According to r2SCAN meta-GGA, Ba2NiZn2F10 (C2/m, #12) has a largest single-site spin moment (m_max) of 1.740 Bohr magnetons.

According to HSE06 hybrid DFT, hexagonal boron nitride (uniaxial strain ε = +3% along [1-100]) has a calculated smallest direct gap of 4.704 eV. As measured, BN (hexagonal layered, P63/mmc) has a smallest direct gap of 6.36 eV (film, 300 K, photocurrent excitation spectroscopy).

According to r2SCAN meta-GGA, Co2TiAl4 (Cm, #8) (uniaxial strain ε = -1.5% along [001]) has a d_max from Co to its first coordination shell of 3.136 Å and a mean ε_trans of 0.516 %.

According to GFN1-xTB (tight binding), GeSi5N8 (I-4, #82) has an average volume per atom of 11 Å³/atom.